Computed values

Q: What does r²SCAN give for the cesium protactinium fluoride CsPaF6 [P-31c]?
A: The formation enthalpy is -3.83 eV per atom.

Q: What does r²SCAN give for the potassium silver telluride K3AgTe2 [R-3c]?
A: The atomic volume is 42.1 Å³ per atom.

Q: What does r2SCAN+rVV10 give for the calcium yttrium iodide Ca2YI6 [P2/m]?
A: The maximum magnetic moment on an individual atom is 0.43 μ_B, the net magnetization is 0.00 T and the E(lowest non-FM order) − E(FM) is -11.7 meV per magnetic atom.

Task: estimate the DD-r2SCANH with spin-orbit coupling result for fluorite-type BaCl2.
Answer: minimum direct energy gap less the fundamental gap with the dielectric-dependent hybrid DD-r²SCANH 0.10 eV

Q: What does PBE give for Y2In intermetallic [Pnma]?
A: The computed bandgap is 0.00 eV.

Task: estimate the r2SCAN+rVV10 result for the barium gold oxide BaAu2O2 [I41/amd].
Answer: net magnetization 0.00 μB/atom

Task: estimate the r²SCAN result for the beryllium vanadium nitride Be2VN3 [Cc].
Answer: formation enthalpy -1.07 eV per atom

Task: estimate the r²SCAN result for WCsO2N [Pbcm].
Answer: atomic volume 21.3 Å³ per atom

Task: estimate the r²SCAN result for the yttrium iron boride YFeB4 [Pbam] (remark: the magnetic order is undecided).
Answer: net magnetization 0.24 μB/atom

Task: estimate the HSE06 result for the potassium nickel sulfide K2Ni3S4 [Fddd].
Answer: computed bandgap 2.17 eV

Task: estimate the r²SCAN result for FeCo6Cu intermetallic [R-3m].
Answer: maximum magnetic moment on an individual atom 3.00 μ_B, net magnetization 1.87 T, absolute DOS spin polarization at E_F 67 % and E(lowest non-FM order) − E(FM) 196.9 meV per magnetic atom

Task: estimate the r²SCAN result for BaOs2O6 [P-31m].
Answer: formation enthalpy -1.60 eV per atom

Q: What does r²SCAN give for LiUB2O6 [R-3] (remark: the magnetic order is undecided)?
A: The maximum magnetic moment on an individual atom is 0.92 μ_B, the net magnetization is 0.11 T and the E(lowest non-FM order) − E(FM) is 0.0 meV per magnetic atom.

Q: What does r²SCAN give for the lead bromide PbBr2 [Fm-3m]?
A: The atomic volume is 33.4 Å³ per atom.
Measurements on PbBr2 (Pnma) find a volume of 30.32 Å³/atom (diffraction).

Q: What does HSE06 give for BeBa2Se2F2 [Ibam]?
A: The computed lowest direct bandgap is 4.02 eV.

Q: What does r2SCAN+U give for the strontium iron tantalum oxide Sr2FeTaO6 [P21/c]?
A: The calculated density is 6.73 g/cm3 and the energy relative to competing phases is -48 meV per atom.

Task: estimate the r²SCAN result for the cerium platinum aluminum germanide CePtAl4Ge2 [R-3m].
Answer: maximum magnetic moment on an individual atom 1.01 μ_B, net magnetization 0.00 T, absolute DOS spin polarization at E_F 0.0 % and E(lowest non-FM order) − E(FM) -16 meV per magnetic atom

Q: What does r²SCAN give for the strontium magnesium niobium oxide Sr3MgNb2O9 [P-3c1]?
A: The net magnetization is 0.00 μB/atom.

Task: estimate the r²SCAN result for cubic ZnS.
Answer: calculated density 4.14 g/cm3, energy relative to competing phases -599 meV per atom and cohesive energy (E_coh) 3.19 eV per atom
In experiments on it, the density is 4.1 g/cm³ (β (cubic), theoretical density) and the cohesive energy is 609 kJ/mol (zinc blende).

Task: estimate the a study of an altermagnet's splitting in HSE06 (with r2SCAN's k-mesh correction) result for the lithium manganese antimonide LiMnSb [P4222] (remark: from a coarse k-mesh).
Answer: average altermagnetic splitting ⟨ΔE⟩ from HSE06 0.035 eV

Task: estimate the r2SCAN+rVV10 result for the magnesium cadmium sulfide MgCd2S3 [Cmc21].
Answer: modulus of elasticity in shear 17 GPa and Young's modulus 47 GPa

Q: What does r2SCAN+rVV10 give for the tin sulfide SnS [Cmc21]?
A: The atomic volume is 24.7 Å³ per atom.
In experiments on SnS (Pnma), the volume is 24.19 Å³/atom (diffraction).

Task: estimate the r²SCAN result for Lu2Ni3Ga [R-3m].
Answer: calculated density 10.84 g/cm3, energy relative to competing phases 24 meV per atom, cohesive energy (E_coh) 4.79 eV per atom and electronic density of states at the Fermi level N(E_F) 0.55 per eV per atom

Q: What does r²SCAN give for Hf2Co7 intermetallic [Fmmm]?
A: The atomic volume is 12.8 Å³ per atom.